Calculations on orthorhombic BeCdSe₂ in Pmc2₁, no. 26 with GGA-PBEsol yield an orientationally averaged effective hole mass (harmonic average) of 0.360 m0, a G_Hill of 26.95 GPa, a Young's modulus E in the Hill approximation of 70.73 GPa, a νH of 0.312 and a longitudinal wave velocity of the polycrystalline aggregate of 4.314 km s⁻¹.

Calculations on rhombohedral KIrS₂ in R3m, no. 160 (-1.5% uniaxial strain along [0001]) with PBEsol+SOC yield a softest optical mode frequency at q = 0 (negative if unstable) of 109.2 cm-1.

With BLYP, we obtain for Rb2SiF2Cl4 in C2/m (remark: doubtful: it includes the strain energy of another functional's geometry) a formation energy from the elements of -2.05 eV atom⁻¹.

With GGA-PBEsol, we obtain for scheelite ScVO₄ a frequency of the highest optical mode at Γ in the computed cell of 822.2 cm-1.

With r²SCAN0, we obtain for trigonal Cd₄Mg₂Se₅Te in P3m1, no. 156 (at 0.5 GPa) a computed Eg (direct) of 1.990 eV.

Calculations on SrMgAuAg in R3m with MACE-MPA-0 (machine-learned potential) yield a G_Hill of 19.33 GPa, a Young's modulus E in the Hill approximation of 49.16 GPa, a C11 of 76.32 GPa, a C12 of 31.03 GPa, a C13 of 19.54 GPa and a C33 of 44.95 GPa.

With DFT-LDA, we obtain for tetragonal Mg₃TiAg₄ in P4/mmm, no. 123 a formation energy from the elements of -0.16 eV atom⁻¹.

With r²SCAN+D3(BJ)-ATM, we obtain for tetragonal Ba₂CdWO₆ in I4/m, no. 87 (at 6 GPa) a computed VBM–CBM gap of 3.52 eV.

In experiments on MgSiO3 (phase not stated), the static permittivity is 6 (ceramic, at 1 MHz). Calculations on akimotoite (MgSiO3) in R-3 with GGA-PBEsol yield an εs of 9.7.

In experiments on HfS2 (P-3m1), c = 5.85 Å (X-ray diffraction). Calculations on 1T-HfS2 in P-3m1 with r²SCAN+rVV10 (remark: doubtful: two programs disagree under rev-vdW-DF2) yield a length of lattice vector c of 5.869 angstrom.

Calculations on tetragonal TiGeO₄ in I-4m2, no. 119 (+1.2% biaxial strain in the (001) plane) with GGA-PBEsol yield an orientationally averaged effective hole mass (harmonic average) of 1.700 m0, an energy difference ΔE with respect to the unstrained lattice of 2.632 meV/atom and an average in-plane stress (σxx + σyy)/2 (tensile > 0) of 3.372 GPa.

With r²SCAN, we obtain for Ca2LaTaO6 in R-3 (+0.8% biaxial strain in the (0001) plane) an energy difference ΔE with respect to the unstrained lattice of 1.751 meV/atom and an average in-plane stress (σxx + σyy)/2 (tensile > 0) of 2.408 GPa.

Calculations on tetragonal BaCa₄Cd in P4/mmm, no. 123 (-3% biaxial strain in the (001) plane) with r²SCAN yield a unit cell dimension a of 3.869 angstrom, a length of lattice vector c of 16.24 angstrom, a D_calc of 2.800 g/cm^3, an average nearest-neighbour interatomic distance of 3.588 angstrom, a shortest center-to-vertex distance in the Cd coordination polyhedron of 3.306 angstrom and a maximum distance from Cd to its first-shell neighbors of 3.306 angstrom.

Calculations on MgCu2GeTeSe3 in Cm with revTPSS (remark: doubtful: it includes the strain energy of another functional's geometry) yield a mixing energy relative to MgCu₂GeSe₄ and MgCu₂GeTe₄ in the I-42m structure of 8.158 meV/atom.

With rMS-RPBEl, we obtain for RbCsHgTe in F-43m a computed VBM–CBM gap of 2.19 eV.

Calculations on rhombohedral V₂Se₃ in R-3c, no. 167 with r²SCAN (remark: not the ground state; doubtful) yield an electronic density of states near the Fermi level (within about 0.2 eV) of 0.837 states/eV per atom.